First-principles data

hcp Cu
functional: PBEsol
elastic Debye temperature θ_D: 370.6 K
experiment: Cu (phase not stated): Debye temperature = 343 K (limit as T approaches 0 K)

V3Ta2Al in P4/mmm
functional: SOGGA
remark: doubtful: it includes the strain energy of another functional's geometry
heat of formation: -0.06 eV per atom

MgCuZn2O4 in I-42m
functional: PBEsol+SOC
electronic DOS in a window of about ±0.2 eV centered on the Fermi energy: 0.634 states/eV per atom
maximum site-projected spin moment: 0.554 μ_B
largest orbital moment magnitude on any atom: 0.156 μ_B

trigonal Hf3SSe2Te3 in No. 156
functional: HSE06
remark: doubtful: it includes the strain energy of another functional's geometry
heat of formation: -1.28 eV per atom

tetragonal Ru2CoAl4 in No. 123
functional: rev-vdW-DF2
electronic DOS in a window of about ±0.2 eV centered on the Fermi energy: 0.293 states/eV per atom

monoclinic Ti4Mo3 in No. 12
functional: HSE06
calculated band-gap energy: 0.00 eV

Ca2Zn4AlGa3 in C222
functional: r2SCAN
lowest Γ-point phonon frequency excluding acoustic modes (imaginary reported as negative): 71.90 cm-1

HfCrIr6 in P4/mmm
functional: MACE-MPA-0 (machine-learned potential)
average volume per atom: 14.8 Å3/atom

CrAg2 in I4/mmm
functional: BLYP
electronic DOS in a window of about ±0.4 eV centered on the Fermi energy: 0.457 states/eV per atom
maximum site-projected spin moment: 3.837 μ_B

cubic perovskite CaMnO3
functional: PBEsol
remark: not the ground state
heat of formation: -2.30 eV per atom
experiment: CaMnO3 (Pnma): formation enthalpy = -1238 kJ/mol (powder)

tetragonal TiFePd2 in No. 139
functional: PET-OMat-S (machine-learned potential)
second-order elastic constant C44: 91.19 GPa
Voigt-Reuss-Hill Poisson ratio ν_VRH: 0.264
longitudinal sound velocity v_l (polycrystalline): 4.878 km s⁻¹
transverse wave speed c_T in a polycrystalline solid: 2.761 km s⁻¹
elastic Debye temperature θ_D: 375.7 K

BaSe in Pm-3m
functional: HSE06
unit cell dimension a: 3.967 Å
crystallographic density D_x: 5.755 g cm⁻³
avg. NN distance r_NN: 3.435 Å
experiment: BaSe (B1, Fm-3m): density = 5.02 g/cm³

trigonal SnWS2Se2 in No. 164
functional: LDA
electronic DOS in a window of about ±0.2 eV centered on the Fermi energy: 0.256 states/eV per atom

orthorhombic Ag2SnSSe2 in No. 36, +1.12% shear strain between [010] and [100]
functional: HSE06
calculated direct gap E_g,dir: 0.958 eV
energy difference ΔE with respect to the unstrained lattice: 0.132 meV per atom
shear component of the stress tensor: 0.140 GPa

monoclinic Sc4FeSeS2 in No. 10
functional: r2SCAN+rVV10
average volume per atom: 18.6 Å3/atom

trigonal SnMoS2Se2 in No. 164
functional: LDA (VWN)
electronic DOS in a window of about ±0.2 eV centered on the Fermi energy: 0.281 states/eV per atom